1. HfTiSn2O8 [#156], uniaxially strained by +1.5% along [0001]: PBE volume per atom 28.7 Å3/atom
2. CsCl-type AgF: WC volume per atom 12.9 Å3/atom [experiment: AgF (Fm-3m): volume = 14.89 Å³/atom (diffraction)]
3. HgZnSnS4 [I-4], -3% uniaxial strain along [110]: PBEsol volume per atom 23.4 Å3/atom
4. rock-salt LaN [#225]: PBEsol+SOC volume per atom 18.1 Å3/atom [experiment: volume = 18.30 Å³/atom (diffraction)]